PBEsol+D3 run on cubic perovskite caesium cadmium bromide [Pm3̄m, no. 221] finished: V/N = 31.9 Å3/atom; vs experiment: volume 30.28 Å³/atom (diffraction)
PBE run on HfMoCN [P3̄m1, no. 164], 2 + 2 superlattice finished: V/N = 11.5 Å3/atom
PET-OMAD-S (machine-learned potential) run on Ti₂MoWCN [Pmm2, no. 25], 2 + 2 superlattice finished: V/N = 12.2 Å3/atom
PET-OMAD-S (machine-learned potential) run on zinc-blende AlP [F-43m] finished: V/N = 20.5 Å3/atom
MACE-MPA-0 (machine-learned potential) run on TiNbMo2 [C2/m] finished: V/N = 16.4 Å3/atom
SevenNet-l3i5 (machine-learned potential) run on Ni₂MnFe [P6̄m2, no. 187], 4 + 4 superlattice finished: V/N = 10.9 Å3/atom
PET-OMAD-S (machine-learned potential) run on K₂AgP [Cmcm, no. 63] finished: V/N = 27.3 Å3/atom; vs experiment: volume 28.14 Å³/atom (diffraction)
PBE run on HfZrTi₂Si₂Ge₂ [Pm, no. 6], 2 + 2 superlattice finished: V/N = 16.8 Å3/atom
PET-OMAD-S (machine-learned potential) run on NaLiNb2O6 [R3], 1 + 1 superlattice finished: V/N = 11.4 Å3/atom
GFN1-xTB (tight binding) run on Ga₂PAs [Pmn2₁, no. 31] finished: V/N = 23.2 Å3/atom
rev-vdW-DF2 run on PdBrCl [P2/c, no. 13], 2 + 2 superlattice finished: V/N = 25.5 Å3/atom
GFN1-xTB (tight binding) run on AlGaAsP [Pmm2], 2 + 2 superlattice finished: V/N = 22.2 Å3/atom